Calculated properties

Formula & Symmetry & System & Method & Remark & Calculated largest E$_{g}$ near the Fermi energy [eV] & Calculated ε(lowest unoccupied) − ε(highest occupied) [eV] & lab value \\
\hline
hexagonal MoWTe$_{4}$ & P$\bar{6}$m2 & Sb atom occupying a Te lattice site (SbTe) (next to 3 Mo), 1 in 16 & rev-vdW-DF2 & - & 0.632 & 0.000 & - \\
WMoSe4 & P-6m2 & neutral Se interstitial, 24-atom cell & HSE03 & doubtful: the step to a band edge, which was taken from another method's bands, may not hold here & 0.447 & 0.063 & Mo0.5W0.5Se2 (monolayer, P63/mmc): optical gap = 1.65 eV (monolayer, 12 K, photoluminescence) \\